[B3LYP] HgZn3S4 (space group P3m1): calculated smallest direct gap = 2.273 eV
[HSE06] rhombohedral AgTlGe2O6 (space group #148): calculated smallest direct gap = 2.064 eV
[PBE0@PBE] monoclinic cadmium zinc sulfide CdZnS2 (space group #8): calculated smallest direct gap = 3.305 eV
[PBE] Cu2AlGaO4 (space group P-3m1): calculated smallest direct gap = 1.993 eV
[PBE0] trigonal In6As5Sb (space group #156), -1.5% biaxial strain in the (11-20) plane (remark: doubtful: the step to a band edge, which was taken from another method's bands, may not hold here): calculated smallest direct gap = 0.465 eV
[r2SCAN] GeSb2STe3, 2D slab, +1.5% uniaxial strain in its plane, at right angles to a shortest lattice vector: calculated smallest direct gap = 0.564 eV
[PBEsol] orthorhombic Li2YTe2F (space group #65): calculated smallest direct gap = 0.895 eV
[PBEsol] antifluorite Li2Te: calculated smallest direct gap = 3.158 eV
[PBE+D3(BJ)] AsSbI6 (space group R3): calculated smallest direct gap = 1.892 eV
[LDA+U] orthorhombic lead zirconium titanium oxide Pb2ZrTiO6 (space group #25), +0.5% biaxial strain in the (001) plane: calculated smallest direct gap = 2.673 eV
[LDA] orthorhombic yttrium scandium indium nitride YScInN3 (space group #44): calculated smallest direct gap = 1.453 eV
[GW (G0W0@PBEsol)] trigonal gallium aluminum nitride GaAl3N4 (space group #156), -1% biaxial strain in the (0001) plane: calculated smallest direct gap = 4.882 eV [measured: Al0.75Ga0.25N (alloy, wurtzite, P63mc): band gap 5.25 eV (film, 300 K, deep-UV photoluminescence)]
[HSE06@PBE] tetragonal calcium gallium tantalum nitride Ca2GaTaN4 (space group #99), on the lattice of Sr2GaTaN4: calculated smallest direct gap = 2.475 eV
[PBE0@PBE] monoclinic zirconium hafnium oxide ZrHfO4 (space group #14), -0.75% uniaxial strain along [001]: calculated smallest direct gap = 6.448 eV
[PBEsol] orthorhombic GeSi2O6 (space group #21), +1.2% biaxial strain in the (100) plane: calculated smallest direct gap = 4.514 eV
[B3LYP] rhombohedral yttrium gallium oxide YGaO3 (space group #155), on the lattice of YAlO3: calculated smallest direct gap = 5.556 eV
[PBEsol] monoclinic scandium indium oxide ScInO3 (space group #8): calculated smallest direct gap = 2.278 eV
[PBE0@PBE] rhombohedral Ag3AsSe3 (space group #161): calculated smallest direct gap = 2.491 eV
[GLLB-SC] pyrochlore In2Ge2O7, +3.6% biaxial strain in the (001) plane: calculated smallest direct gap = 2.395 eV [measured: unstrained In2Ge2O7 (C2/m): band gap 4.43 eV]
[GW (G0W0@LDA)] rhombohedral BaTiO3, -1% uniaxial strain along [0001]: calculated smallest direct gap = 4.669 eV [measured: unstrained BaTiO3 (tetragonal, P4mm): smallest direct gap 3.13 eV (single crystal, 298 K, from k^2 extrapolation, optical absorption edge)]
[PBE0] monoclinic cadmium zinc sulfide CdZn3S4 (space group #6), -2.4% biaxial strain in the (100) plane, other dimensions held: calculated smallest direct gap = 3.557 eV [measured: Cd0.25Zn0.75S (alloy, P63mc): band gap 3.2 eV (film, optical absorption)]
[HSE06@PBE] KSrCO3F (space group P-6m2), +2% biaxial strain in the (0001) plane: calculated smallest direct gap = 5.752 eV [measured: unstrained KSrCO3F (P-6m2): optical gap 6.36 eV (single crystal, UV transmission cut-off wavelength)]
[PW91] orthorhombic hafnium zirconium oxide Hf3ZrO8 (space group #38), +1.5% biaxial strain in the (001) plane: calculated smallest direct gap = 4.270 eV
[HSE06] Mo3SnS5Se3 (space group P3m1): calculated smallest direct gap = 0.754 eV
[PW91] SnCdSSe (space group Pmm2): calculated smallest direct gap = 1.017 eV
[HSE06@PBE] monoclinic Sb2AsPO10 (space group #5), +1.5% uniaxial strain along [001]: calculated smallest direct gap = 3.656 eV
[GW (G0W0@LDA)] rock-salt RbCl, at 1.5 GPa: calculated smallest direct gap = 7.943 eV [measured: RbCl (NaCl type, Fm-3m) at ambient pressure: band gap 8.2 eV]
[HSE06@PBE] rutile GeO2: calculated smallest direct gap = 3.315 eV [measured: band gap 4.6 eV (rutile)]
[PBEsol] cubic hafnium zirconium selenide HfZr3Se8 (space group #215): calculated smallest direct gap = 0.431 eV
[PBE] rhombohedral zirconium titanium oxide ZrTiO4 (space group #166): calculated smallest direct gap = 1.808 eV [measured: ZrTiO4 (alloy, Pbcn): band gap 3.65 eV (diffuse reflectance at room temperature)]
[HSE06@PBE] monoclinic indium gallium aluminum nitride InGaAl2N4 (space group #8), +1.6% biaxial strain in the (001) plane: calculated smallest direct gap = 2.847 eV
[PBE] monoclinic barium lanthanum niobium oxide Ba2LaNbO6 (space group #12), -3.6% biaxial strain in the (001) plane, other dimensions held: calculated smallest direct gap = 3.223 eV